Simulation summary

At the GGA-PBE level, MgHf2O5 (Cmcm) (+1.5% uniaxial strain along [001]) (remark: doubtful) shows a hole effective mass (harmonic mean over directions) of 1.099 m0. At the r2SCANh level, Li3Sb (Fm-3m) shows a calculated energy gap of 1.52 eV. Experimentally, Li3Sb (Fm-3m) has a band gap of 1.25 eV (β). At the MACE-MPA-0 (machine-learned potential) level, Mg2GeZnO4 (P4/mmm) shows a lowest zone-centre optic mode frequency (negative when imaginary) of -330.1 cm^-1. At the r2SCAN+D3(BJ) level, CsAuSe (Cmcm) (+1.2% uniaxial strain along [100]) shows an atomic volume of 35.9 A^3/atom. In experiments on unstrained CsAuSe (Cmcm), the volume is 35.34 Å³/atom (diffraction).